orthorhombic ordered Mg0.2Cd0.8S0.4Se0.6 (Imm2), (001) plane strained biaxially by +1.5% by PBEsol (remark: doubtful) => ε_∞ (isotropic average) 6.629, orientationally averaged refractive index in the long-wavelength limit 2.575
monoclinic Cu2FeCa3O6 (C2/m) by PBEsol => volume 11.6 Å3/atom
MgZn3STe3 (Pm) by DD-RSH-CAM => calculated bandgap 1.89 eV
trigonal MgO (P3m1) by r2SCAN+D4 => calculated bandgap 4.28 eV [experimental value: MgO (magnesia, Fm-3m): band gap = 7.8 eV]
cubic Cu6Si2N (Fm-3m) by PBEsol => min. optical phonon freq. at Γ (imag. as negative) 27.26 cm-1
rhombohedral InScS2 (R-3m) by optB88-vdW => min. optical phonon freq. at Γ (imag. as negative) 49.60 cm-1
3R-MoTe2 (R3m), at 1.5 GPa by HSE06 => calculated minimum vertical band gap 1.534 eV [experimental value: MoTe2 (P63/mmc) at ambient pressure: smallest direct gap = 1.03 eV (room-temperature photoluminescence)]
tetragonal MgCs2Br4 (I4/mmm) by PET-OMAD-S (machine-learned potential) => volume 35.6 Å3/atom
Hf4GaPbAs6 (I-42m) by HSE06 => heat of formation -0.67 eV per atom
monoclinic ordered Sc0.5Ga0.5N (Cm), -2% uniaxial deformation along [010] by PBEsol => E(ε) − E(0) 3.082 meV per atom, axial stress under uniaxial loading (tensile positive) -4.051 GPa
tetragonal In2YLa5N2 (I4/mmm) by HISS => density of states within about 0.2 eV of the Fermi energy 0.373 states/eV per atom
trigonal CdMg5Te6 (P31m) by r²SCAN => volume 34.0 Å3/atom
orthorhombic NiPtGeSi (Pmm2), under an applied pressure of 2.5 GPa by WC => density of states within about 0.2 eV of the Fermi energy 0.245 states/eV per atom, mean magnitude of the group velocity on the Fermi surface 6.095 10⁵ m/s
AlBN2 (R3m), at 6 GPa by PET-OMat-S (machine-learned potential) => volume 8.1 Å3/atom
cubic AlZnPtRu (F-43m) by N12 => density of states within about 0.2 eV of the Fermi energy 0.303 states/eV per atom, mean magnitude of the group velocity on the Fermi surface 7.565 10⁵ m/s, arithmetic mean of the Voigt and Reuss shear moduli 92.86 GPa, Hill Young's modulus E_H 241.8 GPa, C11 311.0 GPa, C12 150.0 GPa
hexagonal AgRbS (P6_3/mmc) by PET-OMat-S+D3(BJ) (machine-learned potential) => volume 26.5 Å3/atom